Simulation summary

Q: What does MACE-MPA-0 (machine-learned potential) give for Mn2FeCo (space group I4/mmm)?
A: The mean atomic volume is 10.9 Å^3/atom.

Task: estimate the DFT (r2SCAN) result for SnCo8 (space group I4/mmm).
Answer: mean atomic volume 11.9 Å^3/atom

Task: estimate the hybrid DFT (HSE06) result for In4AuIrCa2 (space group Pm).
Answer: mean atomic volume 23.2 Å^3/atom

Task: estimate the DFT-PBEsol result for CsScMnBr6 (space group P312).
Answer: mean atomic volume 36.3 Å^3/atom

Task: estimate the HSE06+D3 result for AgSe2TaO7 (space group Cmcm).
Answer: mean atomic volume 14.3 Å^3/atom
Measurements on it find a volume of 13.96 Å³/atom (293 K, diffraction).

Q: What does r2SCAN+rVV10 give for BiAgBaTe3 (space group P2_1/m)?
A: The mean atomic volume is 34.1 Å^3/atom.

Task: estimate the DFT (r2SCAN) result for Pt4Pd2Y2Si (space group C2/m).
Answer: mean atomic volume 17.6 Å^3/atom

Q: What does PET-OMat-S (machine-learned potential) give for antifluorite Rb2O (space group Fm-3m)?
A: The mean atomic volume is 27.0 Å^3/atom.
Experimentally, it has a volume of 25.52 Å³/atom (diffraction).